Simulation summary

Crystal; Space group; System; Method; Remark; Result; observed
Cd4S2SeTe; Pm; neutral Te-on-Cd antisite (next to 1 S, 1 Se and 2 Te), relative to the pure elements, supercell of 32 atoms; DFT-PBEsol; doubtful; energy of formation 2.60 eV; -
ScIn3O6; Pc; -; MACE-MPA-0 (machine-learned potential); -; "transverse elastic wave velocity in the polycrystal 3.279 km s⁻¹; Debye temperature from elastic constants 470.6 K"; -
niobium iron antimonide half-Heusler(110) surface; -; slab thickness = 6.3 Å; DFT-PBE; doubtful; surface energy per unit area 1.94 J/m2; -
α-iron(110) surface; -; slab thickness = 13.8 Å; DFT-PBEsol; -; work function 4.96 eV; work function 5.12 eV ((110) face)
RuCo2NiSi8; Pmmm; -; PET-OMat-S (machine-learned potential); -; "G_VRH 46.02 GPa; E_Hill 125.6 GPa"; -
H4FeMnO4; P2/m; nanosheet, number of layers: 1; DFT (LDA); "not the ground state; doubtful"; work function 1.89 eV; -
HfNbC2; P-6m2; -; PET-MAD-S 1.6 (machine-learned potential); -; E_f -0.79 eV per atom; -
Rb; Im-3m; Cs substituting for Rb, 1 in 32; DFT-PBE; -; substitution energy 0.00 eV; -